| Formula | Symmetry | Case | lab value | Theory | Remark | Result |
|---|---|---|---|---|---|---|
| tetragonal RhRuLaP2 | P4/nmm | - | - | r2SCAN meta-GGA | - | B<sub>0</sub> 120 GPa |
| orthorhombic SrCoN | Pbcm, no. 57 | - | - | r2SCAN meta-GGA | - | computed band gap E<sub>g</sub> 0.50 eV |
| monoclinic TlSnF<sub>3</sub> | Cm, no. 8 | - | - | GGA-PBEsol | - | mean atomic volume 19.5 A^3/atom |
| monoclinic KCuFe<sub>2</sub>O<sub>4</sub> | Pc, no. 7 | - | - | r2SCAN meta-GGA | - | mean atomic volume 14.8 A^3/atom |
| infinite-layer LaNiO<sub>2</sub> | - | double counting: following, kelvin: 600 | - | PBEsol+DMFT at 600 K, paramagnetic | - | E<sub>g</sub> (DMFT, paramagnetic) 0.0 eV; largest PM-state long-lived site magnetic moment along one axis calculated with DMFT 0.8 μ_B; max. local √⟨m_z²⟩ (DMFT) 1.08 μ_B |
| tetragonal Sr<sub>2</sub>Mn<sub>3</sub>P<sub>2</sub>S<sub>2</sub> | P4/nmm, no. 129 | - | - | r²SCAN+rVV10 | - | largest atomic magnetic moment 3.78 μ_B; saturation magnetisation μ_0M_s 0.00 T; absolute DOS spin polarization at E<sub>F</sub> 0.0 %; energy gain of the FM state over the most stable alternative spin configuration -492 meV per magnetic atom |
| chalcopyrite CaGeN<sub>2</sub> | - | - | - | r²SCANh | - | mean atomic volume 13.1 A^3/atom |
| trigonal Cs<sub>2</sub>TiF<sub>6</sub> | P-3m1, no. 164 | - | - | HSE06 hybrid DFT | - | total magnetic moment per atom 0.00 μB per atom |
| orthorhombic HoIr<sub>2</sub>B<sub>2</sub> | Fddd, no. 70 | - | - | GGA-PBE | 4f moments left out | total magnetic moment per atom 0.00 μB per atom |
| Cs2CrF6 | Fm-3m | start: HSE06 | - | DFT (HSE06) | - | bandgap of the HSE06 calculation used as input to G0W0 3.30 eV |
| rhombohedral Rb<sub>2</sub>BaPuO<sub>6</sub> | R-3, no. 148 | - | - | r2SCAN meta-GGA | - | total magnetic moment per atom 0.00 μB per atom |
| monoclinic K<sub>2</sub>FeF<sub>5</sub> | C2/m, no. 12 | - | volume = 15.10 Å³/atom (296 K, diffraction) | r²SCAN+U | - | mean atomic volume 14.9 A^3/atom |
| cubic GdAu<sub>2</sub>Al | Fm-3m, no. 225 | - | - | r2SCAN meta-GGA | - | computed band gap E<sub>g</sub> 0.00 eV |
| triclinic SiS<sub>2</sub>OF<sub>6</sub> | P1, no. 1 | - | - | r²SCAN+D4 | - | calculated density 2.18 g cm⁻³ |
| tetragonal YPd<sub>2</sub>Si<sub>2</sub> | I4/mmm, no. 139 | - | - | r2SCAN meta-GGA | - | rigidity modulus 59.5 GPa; Young's modulus E 157 GPa |
| tetragonal Sr<sub>3</sub>Sc<sub>2</sub>O<sub>5</sub>Br<sub>2</sub> | I4/mmm, no. 139 | - | - | r²SCAN+rVV10 | - | rigidity modulus 43 GPa; Young's modulus E 106 GPa |
| hexagonal GdCdTl | P6<sub>3</sub>mc, no. 186 | - | - | r2SCAN meta-GGA | - | ΔH<sub>f</sub> -0.41 eV atom⁻¹ |
| rhombohedral KTlAl<sub>2</sub>O<sub>4</sub> | R-3, no. 148 | - | - | r2SCAN meta-GGA | - | mean atomic volume 14.6 A^3/atom |
| hexagonal La<sub>2</sub>NiMnO<sub>6</sub> | P6<sub>3</sub>/mmc, no. 194 | - | - | r²SCAN+rVV10 | - | calculated density 6.52 g cm⁻³; energy relative to competing phases 422 meV/atom; cohesive energy (E<sub>coh</sub>) 5.88 eV atom⁻¹ |
| double perovskite Ba<sub>2</sub>LuNbO<sub>6</sub> | - | - | - | r2SCAN meta-GGA | - | calculated density 7.16 g cm⁻³; energy relative to competing phases -83 meV/atom |
| tetragonal Cs<sub>2</sub>KSrF<sub>5</sub> | I4mm, no. 107 | - | - | r2SCAN meta-GGA | - | ΔH<sub>f</sub> -3.22 eV atom⁻¹ |
| orthorhombic CoGeF<sub>8</sub> | Imm2, no. 44 | - | - | r2SCAN meta-GGA | - | largest atomic magnetic moment 2.12 μ_B; saturation magnetisation μ_0M_s 0.00 T; energy gain of the FM state over the most stable alternative spin configuration -8 meV per magnetic atom |
| hexagonal LaBr<sub>2</sub> | P6<sub>3</sub>/mmc, no. 194 | - | - | GGA-PBE | - | total magnetic moment per atom 0.33 μB per atom |
| KYSn | Pnma | - | - | HSE06 hybrid DFT | - | computed band gap E<sub>g</sub> 1.07 eV |